Calculated properties

According to r²SCAN, the (11-20) surface of Zn4S3Se (P3m1) (9.6 Å film) has an ionization potential of 6.2 eV. According to LDA, the (001) surface of orthorhombic manganese phosphide (Pnma) (5.9 Å slab) has a work function Φ of 5.2 eV. At the HSE06@PBE level, a neutral Ga-on-In antisite defect in ordered In₀.₅Ga₀.₅S (P-6m2) (supercell size: 32 atoms) shows a theoretical HOMO-LUMO gap of 1.770 eV. At the r²SCAN level, a neutral Al vacancy (site 2 of 3) in HfAl3 (C2/m) (32-atom cell) shows a near-Fermi-level density of states (DOS, window half-width ≈ 0.4 eV) of 0.284 states/eV per atom. According to PBEsol+D3(BJ), the (100) surface of Ga₃As₂Bi (I-4m2) (8.5 Å slab) (remark: doubtful: it includes the strain energy of another functional's geometry) has a γ_surf of 0.8 J/m². According to GGA-PBEsol, Cu substituting for Mg in MgZnO2 (P3m1) (1 in 9) has a theoretical widest gap in the density of states around EF of 0.874 eV and a theoretical HOMO-LUMO gap of 0.000 eV. In the lab, MgZnO2 (alloy, P63mc) shows a band gap of 4.5 eV (film). At the LDA level, La substituting for Zr in ZrSe3 (P21/m) (25% La) shows a near-Fermi-level density of states (DOS, window half-width ≈ 0.4 eV) of 0.350 states/eV per atom. According to GGA-PBE, a (100) film of AgCuAl (about 8 Å thick, with Ni for the outermost Ag) (remark: doubtful) has a near-Fermi-level density of states (DOS, window half-width ≈ 0.2 eV) of 0.404 states/eV per atom.